Q: What does PBEsol give for Co1 Ir1 Nb1 Ru1 (Pmmm, no. 47) (under biaxial strain of +1.6% in the (001) plane)?
A: The volume is 13.8 Å³ per atom.

Task: estimate the AM05 result for B2 NiMn (Pm-3m) (+4.5% uniaxial strain along [111]).
Answer: volume 12.1 Å³ per atom
In the lab, unstrained NiMn (Pm-3m) shows a volume of 13.23 Å³/atom (diffraction).

Q: What does PBEsol give for ordered LaRuGe0.5Si0.5 (P4mm, no. 99) (P = 8 GPa)?
A: The volume is 19.4 Å³ per atom.

Q: What does r2SCAN give for LaZnGe (P4/nmm)?
A: The volume is 24.3 Å³ per atom.

Task: estimate the TM result for ordered Sn0.25Ge0.5Si0.25O2 (Immm, no. 71).
Answer: volume 9.8 Å³ per atom

Task: estimate the Stillinger-Weber (force field) result for HgZn3S4 (Cm) (at 2 GPa).
Answer: volume 20.7 Å³ per atom

Q: What does PBEsol give for As1 N1 Sc2 (P4/mmm, no. 123)?
A: The volume is 15.8 Å³ per atom.

Task: estimate the MS1 result for Au1 Ti1 V2 (F-43m, no. 216).
Answer: volume 14.9 Å³ per atom